First-principles data

Sr2CuGaO3S in P4/nmm (+1.8% shear strain between [001] and [110]) was studied in r2SCANh, where its calculated direct band gap equals 1.902 eV. When unstrained Sr2CuGaO3S (P4/nmm) is measured, the band gap is 2.43 eV (powder, diffuse reflectance).
monoclinic RbInI4O12 in C2 (-0.5% biaxial strain in the (001) plane) was studied in AM05, where its calculated direct band gap equals 3.009 eV.
MgAl2O4 spinel in Fd-3m (-1% biaxial strain in the (110) plane) was studied in PBEsol, where its calculated direct band gap equals 5.281 eV.
orthorhombic PbAl2HfO6 in Amm2 was studied in CAM-B3LYP, where its calculated direct band gap equals 7.845 eV and its median ħω of optical transitions equals 12.91 eV.
Ta3NbO6 in P-1 (-1.2% uniaxial strain along [100]) was studied in HSE06, where its calculated direct band gap equals 0.995 eV.
Within HSE06, Al2SSe2 in I41md (-2.4% uniaxial strain along [110]) is found to have a calculated direct band gap of 3.592 eV, a hole effective mass (harmonic mean over directions) of 0.635 m0, a total energy per atom referenced to zero strain of 0.688 meV per atom and a σ_uniaxial (tensile > 0) of -0.316 GPa.
tetragonal LiIn3Sb2Te2 in P-4m2 was studied in evGW@r2SCAN, where its calculated direct band gap equals 1.072 eV.
Within HSE06+D3, trigonal Ca2Al2S5 in P-3m1 is found to have a calculated direct band gap of 2.725 eV, a G_Hill of 20.35 GPa, an E_VRH of 51.33 GPa, a c11 of 98.43 GPa, a c12 of 36.16 GPa and a c13 of 14.34 GPa.
Within r2SCAN+D3(BJ), anorpiment (As2S3) in P-1 is found to have a calculated direct band gap of 2.299 eV. Measurements on As2S3 (phase not stated) find a smallest direct gap of 2.9 eV (single crystal, optical absorption and reflectivity).
Within HSE06+D3(BJ), monoclinic HgN6 in P21/c (+1.5% biaxial strain in the (100) plane, other dimensions held) is found to have a calculated direct band gap of 3.745 eV.
triclinic HgZn2Cd2STe4 in P1 was studied in HLE16, where its calculated direct band gap equals 1.314 eV.
Within HSE06+D3, triclinic C30H12O4 in P-1 (at 8 GPa) is found to have a calculated direct band gap of 1.740 eV and a hole effective mass (harmonic mean over directions) of 0.906 m0. Measurements on C30H12O4 (P-1) find an optical gap of 2.2 eV (film, UV-vis absorption onset).